Compound, Space group, System, Method, Remark, Highest-frequency Γ mode without LO–TO splitting [1/cm], measured
delafossite PdCoO2, -, [1-100] axis strained uniaxially by +1.5%, r²SCAN, without LO-TO splitting, 711, "unstrained PdCoO2 (delafossite, R-3m): highest zone-centre phonon = 730 cm⁻¹ (single crystal)"
Ag4CaAs2, #166, -, PET-OMat-S (machine-learned potential), without LO-TO splitting, 173, -
Ba2AgCuS4, P4/mmm, -, HSE, without LO-TO splitting, 289, -
Ti2VNi, #123, -, HSE, without LO-TO splitting, 307, -
InGa2P3, #119, "+2.4% equibiaxial strain in (001), other strain components zero", r²SCAN, without LO-TO splitting, 345, -
CaAg3Ge, P4mm, -, PET-OMat-S (machine-learned potential), without LO-TO splitting, 205, -
Ba2TlSbO6, #87, pressurized to 12 GPa, GGA-PBEsol, without LO-TO splitting, 762, -
CsBa2F5, #139, -, GGA-PBEsol, without LO-TO splitting, 335, -